Calculated properties

Formula, Space group, Case, Method, Volume [A^3/atom], experimental value
intermetallic Ta7Ir, Im-3m, -, DFT (PBEsol), 17, -
In2Al3N3P2, R3m, +3% uniaxial strain along [0001], PET-OMAD-S (machine-learned potential), 16, -
In2Si2O7, C2/m, -, HSE06 hybrid DFT, 12, "volume = 11.89 Å³/atom (300 K, diffraction)"
Sc2SbSe, R-3m, -1.2% biaxial strain in the (11-20) plane, r2SCAN meta-GGA, 22, -
Ba2CaCu2Tl2O8, I4/mmm, +1.6% uniaxial strain along [100], PET-MAD-S 1.6 (machine-learned potential), 15, unstrained Ba2CaCu2Tl2O8 (I4/mmm): volume = 14.52 Å³/atom (diffraction)
intermetallic TiAu4, I4/m, -2% biaxial strain in the (001) plane, r2SCAN meta-GGA, 17, -
scandium copper germanide Sc2Cu6Ge, C2/m, at 6 GPa, SevenNet-0 (machine-learned potential), 14, -
barium strontium palladium oxide BaSr2PdO5, Immm, -, DFT (PBEsol), 15, -